Formula & Space group & System & Functional & Remark & Highest zone-center phonon frequency [cm-1] & expt. \\
\hline
monoclinic Li$_{2}$Ba$_{2}$ZrS$_{5}$ & C2/m & (001) in-plane biaxial strain of -0.5% & GGA-PBEsol & without LO-TO splitting & 462 & - \\
triclinic Ag$_{2}$GaBSSe$_{3}$ & P1 & (001) in-plane biaxial strain of +2% & r²SCAN+D3(BJ)-ATM & without LO-TO splitting & 601 & - \\
rhombohedral Ca3SiO5 & R3m & -3.6% biaxial strain in the (10-10) plane, other dimensions held & GGA-PBEsol & without LO-TO splitting & 1008 & - \\
trigonal Cd$_{2}$Be$_{2}$SSe$_{3}$ & P3m1 & - & GGA-PBEsol & without LO-TO splitting & 592 & - \\
tetragonal NbAl$_{2}$Mn$_{3}$ & P4/mmm & constrained to the HfAl$_{2}$Mn$_{3}$ lattice & PET-OMat-S (machine-learned potential) & doubtful: it relaxed to a cell whose proportions differ from the given one's by over 8%; without LO-TO splitting & 298 & - \\
monoclinic Cd$_{2}$Sn$_{2}$BiAs$_{3}$ & C2 & - & PET-OMat-S+D3(BJ) (machine-learned potential) & without LO-TO splitting & 213 & - \\
Sn3Pb2Si3 & Amm2 & at 2 GPa & HSE06 hybrid DFT & without LO-TO splitting & 418 & - \\
cubic Ba$_{3}$AsCl$_{3}$ & Pm$\bar{3}$m & - & r2SCAN meta-GGA & without LO-TO splitting & 137 & - \\
cubic carbon diselenide & Pa$\bar{3}$ & - & MACE-MPA-0+D3(BJ) (machine-learned potential) & without LO-TO splitting & 1130 & - \\
BiPO4 & Cmcm & at 2 GPa & GGA-PBEsol & without LO-TO splitting & 1039 & BiPO4 (P21/c) at ambient pressure: highest zone-centre phonon = 1076 cm⁻¹ (FTIR of powder) \\
monoclinic CsLiMgS$_{2}$ & C2/m & - & MACE-MPA-0 (machine-learned potential) & without LO-TO splitting & 386 & - \\
LuCo2Ge2 & I4/mmm & -1.5% uniaxial strain along [001] & r2SCAN meta-GGA & without LO-TO splitting & 317 & - \\
tetragonal Na$_{3}$BiS$_{4}$ & I$\bar{4}$2m & constrained to the Ag$_{3}$BiS$_{4}$ lattice & r2SCAN meta-GGA & without LO-TO splitting & 364 & - \\
tetragonal CuAl$_{2}$PS$_{2}$ & I$\bar{4}$m2 & - & GGA-PBEsol & without LO-TO splitting & 460 & - \\
MnInCu$_{2}$Se$_{4}$ & I$\bar{4}$2m, #121 & - & r2SCAN meta-GGA & without LO-TO splitting & 244 & - \\
monoclinic HfPbGe$_{2}$O$_{8}$ & C2/m & - & r2SCAN meta-GGA & without LO-TO splitting & 796 & - \\
Zn2Sn2S3Se & Cm & - & GGA-PBEsol & without LO-TO splitting & 309 & - \\
orthorhombic K$_{3}$LiO$_{2}$ & Ibam & - & GGA-PBEsol & without LO-TO splitting & 589 & - \\
Pb2CuO2F2 & I4/mmm & on the lattice of Ba2CuO2F2 & GGA-PBEsol & without LO-TO splitting & 554 & - \\
tetragonal MgNiO$_{2}$ & P4/mmm & - & MACE-MPA-0 (machine-learned potential) & without LO-TO splitting & 440 & - \\
trigonal NbTi$_{2}$SiC$_{4}$ & P3m1 & - & GGA-PBEsol & without LO-TO splitting & 747 & - \\
HfZr3O8 & P2/m & - & GAM & without LO-TO splitting & 746 & - \\
monoclinic Sr$_{2}$Hg$_{4}$AlInSi$_{2}$ & C2 & - & GGA-PBEsol & without LO-TO splitting & 318 & - \\
orthorhombic tin(II) oxide & Pmn2$_{1}$ & (001) in-plane biaxial strain of -2% & r²SCAN+rVV10 & without LO-TO splitting & 539 & - \\